According to MACE-MPA-0 (machine-learned potential), WMoN (I41md) has a volume of 12.2 Å³ per atom.
Measurements on bulk PbSe0.5Te0.5 (alloy, Fm-3m) find a band gap of 0.3 eV (300 K, optical gap). At the DFT (LDA) level, a (11-20) slab of ordered PbSe0.5Te0.5 (R-3m) (thickness t = 6.7 Å) shows a calculated band gap of 0.00 eV.
At the DFT-PBE level, a (11-20) slab of TaSiC2 (R3m) (thickness t = 8.0 Å) shows a work function of 4.15 eV.
According to PET-OMat-S (machine-learned potential), Ru2Ni2Cu (C2/m) has a lowest optical phonon at the zone centre (negative if imaginary) of 139.9 cm⁻¹.
According to DFT-PBEsol, SnGe5Se2Te4 (Cm) has a calculated gap between filled and empty levels of 0.186 eV and a calculated widest gap near the Fermi level of 0.295 eV.
According to LAK, NiAl2 (I4/mmm) has a density of states within about 0.4 eV of the Fermi level of 0.261 states/eV per atom.
At the DFT-PBE level, ordered In0.5Ga0.5P0.25Sb0.25As0.5 (C2) shows a volume of 27.2 Å³ per atom.
According to DFT-r2SCAN, a (100) slab of boron thiophosphate (I-4) (thickness t = 10.6 Å) has a mean distance to the nearest neighbour of 1.938 Å, a distance between the film's outermost nuclei of 11.58 Å and a shortest distance between two atoms of 1.863 Å.
At the optB88-vdW level, ordered Cd0.3Hg0.5Zn0.2Te (P1) shows a calculated band gap of 0.00 eV.
According to DFT-PBEsol, Ag2Bi2TeSCl4 (Amm2) has a volume of 25.5 Å³ per atom.
At the DFT (LDA) level, fcc tin shows a density of states within about 0.2 eV of the Fermi level of 0.511 states/eV per atom and a mean Fermi velocity of 15.55 10⁵ m/s.
According to SevenNet-0 (machine-learned potential), ordered Sn0.5Ge0.5O2 (P21/c) has a formation energy of -1.65 eV per atom.
At the DFT-r2SCAN level, a (110) slab of ordered Sn0.5Si0.5O2 (C2221) (thickness t = 5.1 Å) shows an ionization potential of 8.61 eV.
At the DFT-PBE level, a (11-20) slab of CuGaSSe (P3m1) (thickness t = 3.9 Å) shows an electron affinity of 3.76 eV.
As measured, ZrAl3 (phase not stated) has a work function of 3.31 eV (1400 K, approximate). According to DFT (LDA), a (100) slab of D023 zirconium trialuminide (thickness t = 10.0 Å) has a work function of 4.45 eV.
At the DFT-PBEsol level, a (100) slab of SrSnP (P4/nmm) (thickness t = 4.3 Å) shows a density of states within about 0.2 eV of the Fermi level of 0.350 states/eV per atom.
At the r²SCAN+rVV10 level, a (010) slab of GeSc2SeTe3 (Imm2) (thickness t = 14.5 Å) shows an ionization potential of 4.62 eV.
At the DFT-PBEsol level, a (001)-oriented film of FeMoSi2 (roughly 9 angstroms thick, using the ordered phase's crystallographic axes, outermost molybdenum atoms replaced by chromium) shows a density of states within about 0.2 eV of the Fermi level of 0.759 states/eV per atom, a spin polarisation near the Fermi level of -16.30 % and a largest spin moment on one atom of 2.554 μB.
At the SCAN level, a mercury-for-yttrium substitution in YAlN2 (R-3m) (1 out of 7) (remark: doubtful: it includes the strain energy of another functional's geometry) shows a substitution energy of 6.51 eV.
According to DFT-PBEsol, the (010) surface of InGaAlN3 (Cm) (9.7 Å film) has a mean distance to the nearest neighbour of 1.908 Å, a distance between the film's outermost nuclei of 8.318 Å and a shortest distance between two atoms of 1.795 Å.
At the optB88-vdW level, a tantalum-for-niobium substitution in NbWS4 (P-6m2) (1 out of 4) shows a density of states within about 0.4 eV of the Fermi level of 0.355 states/eV per atom.
According to DFT-PBE, RhCo (R-3m) has a density of states within about 0.2 eV of the Fermi level of 1.410 states/eV per atom, a mean Fermi velocity of 3.524 10⁵ m/s, a spin polarisation near the Fermi level of -38.58 % and a largest spin moment on one atom of 1.998 μB.
According to CHGNet 0.3.0 (machine-learned potential), the (110) surface of L10 PdAu (P4/mmm) (8.0 Å film) has a surface energy of 0.77 J/m².
According to rSCAN, CoNi3Si8 (Pm-3m) has a density of states within about 0.4 eV of the Fermi level of 0.160 states/eV per atom.
At the DFT-PBE level, a (010) slab of marcasite-type iron diselenide (thickness t = 14.5 Å) (remark: doubtful) shows an ionization potential of 4.91 eV.
According to HSEsol, a (001) slab of silver perrhenate scheelite (thickness t = 11.6 Å) has a calculated smallest direct gap of 3.906 eV.
According to DFT-PBEsol, a (10-10) slab of TiMoN2 (P-3m1) (thickness t = 9.8 Å) has a surface energy of 2.21 J/m².
At the DFT (LDA) level, a (11-20) slab of ordered Ga0.5Al0.5Sb0.25As0.75 (R3m) (thickness t = 10.4 Å) shows an ionization potential of 5.01 eV.
According to DFT-PBE, a (0001) slab of TaGeSi (P3212) (thickness t = 8.9 Å) (remark: doubtful: it includes the strain energy of another functional's geometry) has a surface energy of 2.01 J/m².
According to DFT-PBEsol, a phosphorus-for-germanium substitution in Si4Ge3C (P-43m) (1 out of 12) has a lattice constant a of 5.217 Å, a mean distance from the doped site to its 4 nearest neighbours of 2.313 Å and a change in volume per atom of -0.944 %.
At the DFT-PBEsol level, RhCo4 (Immm) shows a lattice constant a of 2.536 Å, a lattice constant b of 3.487 Å, a lattice constant c of 12.62 Å, a density of 10.08 g/cm³, a mean distance to the nearest neighbour of 2.417 Å and a shortest distance between two atoms of 2.388 Å.
According to DFT (LDA), a (010) slab of CoNiSi2 (Pmc21) (thickness t = 11.5 Å) has a density of states within about 0.2 eV of the Fermi level of 0.491 states/eV per atom.